In2AlGaSSe3 (space group P3m1) (-0.8% uniaxial strain along [1-100]) was studied in HSE06@PBE, where its calculated direct band gap equals 1.384 eV.
Within MACE-MPA-0 (machine-learned potential), orthorhombic Pt3Cd3Al2 intermetallic (space group Pmm2) (remark: without LO-TO splitting) is found to have a highest-frequency Γ mode without LO–TO splitting of 363 1/cm.
orthorhombic bromine(III) fluoride (space group Cmc2_1) ((001)-plane biaxial strain: +0.5%) was studied in vdW-DF-C09 (remark: doubtful: it relaxed to a cell whose proportions differ from the given one's by over 8%), where its hole effective mass (harmonic mean over directions) equals 1.626 m₀, its energy relative to the unstrained structure equals 0.063 meV atom⁻¹ and its mean biaxial stress (tension positive) equals 0.125 GPa.
trigonal Te (space group P3221) (+1.6% uniaxial strain along [11-20], other dimensions held) was studied in DFT (LDA) (remark: doubtful: the gap is so narrow that the bands may be crossed or inverted), where its calculated direct band gap equals 0.024 eV. When unstrained Te (P3121) is measured, the band gap is 0.32 eV (300 K, direct).
hexagonal elemental bismuth (space group P6_3/mmc) was studied in rSCAN, where its average DOS within approximately ±0.2 eV of the Fermi level equals 0.595 states/eV per atom, its mean Fermi speed equals 11.88 10⁵ m/s and its energy relative to the R-3m phase equals 237.8 meV atom⁻¹.
Cs2Ba3Sr3 (space group R3m) (-2% uniaxial strain along [0001]) was studied in DFT (PBE), where its average DOS within approximately ±0.2 eV of the Fermi level equals 1.673 states/eV per atom, its energy relative to the unstrained structure equals 1.645 meV atom⁻¹ and its uniaxial stress σ (positive in tension) equals -0.352 GPa.
beta-PbO2 (space group P42/mnm) (-3% uniaxial strain along [001]) was studied in PW91, where its atomic volume equals 15 Å³/atom. When unstrained PbO2 (P42/mnm) is measured, the volume is 13.88 Å³/atom (diffraction).
Within MACE-MPA-0 (machine-learned potential), A-type yttrium sesquioxide (space group P-3m1) is found to have a lowest zone-center optical phonon frequency (negative if imaginary) of 132.0 1/cm.
Within RPBE, huntite-type Ga3YB4O12 (space group R32) is found to have a calculated direct band gap of 4.899 eV.
Within EAM (force field), rhombohedral Co2NiCu2 intermetallic (space group R3m) is found to have a compression modulus of 146 GPa.
A sheet of aurous chloride was studied in DFT (PBE), where its valence band maximum below the vacuum level equals 5.8 eV.
Within r2SCAN+rVV10+SOC, trigonal scandium indium gallium nitride (Sc3InGa2N6) (space group P3m1) ((0001)-plane biaxial strain: -1.2%) is found to have an energy relative to the unstrained structure of 5.130 meV atom⁻¹ and a mean biaxial stress (tension positive) of -6.444 GPa.
rhombohedral lithium bismuthate (space group R3c) was studied in DFT (PBEsol), where its conduction-band effective mass equals 0.49 m₀.
TaNbCo6Al4 (space group Pmm2) was studied in DFT (PBE), where its average DOS within approximately ±0.4 eV of the Fermi level equals 0.581 states/eV per atom, its spin polarisation near the Fermi level equals 27.57 % and its maximum atom-resolved spin moment equals 0.756 Bohr magnetons.
hexagonal molybdenum tungsten selenide (MoWSe4) (space group P-6m2) was studied in DFT (PBE) (remark: doubtful: it includes the strain energy of another functional's geometry), where its formation energy equals -0.6 eV per atom.
tetragonal Sc2BGe2 (space group I4/mmm) was studied in DFT (PBE) (remark: without LO-TO splitting), where its highest-frequency Γ mode without LO–TO splitting equals 819 1/cm.
CuAu-type InGaP2 ((001)-plane biaxial strain: +0.8%) was studied in PET-OMat-S (machine-learned potential), where its atomic volume equals 24 Å³/atom.
GaScSi2O7 (space group C2) was studied in DFT (PBE), where its Debye temperature derived from elastic moduli equals 631.7 K.
anti-K2NiF4-type Sr4Sb2O was studied in WC, where its conduction-band effective mass equals 0.22 m₀.
cubic hafnium(IV) oxide (space group Fm-3m) was studied in DFT (r2SCAN) (remark: doubtful: it includes the strain energy of another functional's geometry), where its formation energy equals -3.8 eV per atom. In experiments on HfO2 (monoclinic, P21/c), the formation enthalpy is -1144.7 kJ/mol (298 K).
Within PBE+D3(BJ), WNb3S8 (space group P-6m2) (+2% biaxial strain in the (0001) plane) is found to have a (0001) out-of-plane strain of -0.645 %.
Within rigid-ion Morse (force field), rhombohedral GeTi3O8 (space group R3m) ((0001)-plane biaxial strain: +1.2%) is found to have an energy relative to the unstrained structure of 3.213 meV atom⁻¹ and a mean biaxial stress (tension positive) of 1.886 GPa.
Within DFT (LDA), rutile tin(IV) oxide (uniaxially strained by -3% along [001]) is found to have an atomic volume of 12 Å³/atom. Measurements on unstrained SnO2 (P42/mnm) find a volume of 11.91 Å³/atom (diffraction).
Within PET-OMat-S (machine-learned potential), rhombohedral MoAl5 intermetallic (space group R-3c) is found to have an atomic volume of 15 Å³/atom. As measured, it has a volume of 15.47 Å³/atom (diffraction).